When MnNi (P4/mmm) is measured, the volume is 11.89 Å³/atom (diffraction).
Q: What does MACE-MPA-0 (a learned potential that was trained on PBE), at its own relaxed structure and not DFT's give for MnNi (space group P4/mmm) (remark: in space group Pm-3m)?
A: The volume per atom is 12.6 A^3/atom.

Experiment gives CoCO3 (R-3c) a volume of 9.37 Å³/atom (diffraction).
Q: What does rVV10 give for CoCO3 (space group R-3c)?
A: The volume per atom is 9.5 A^3/atom.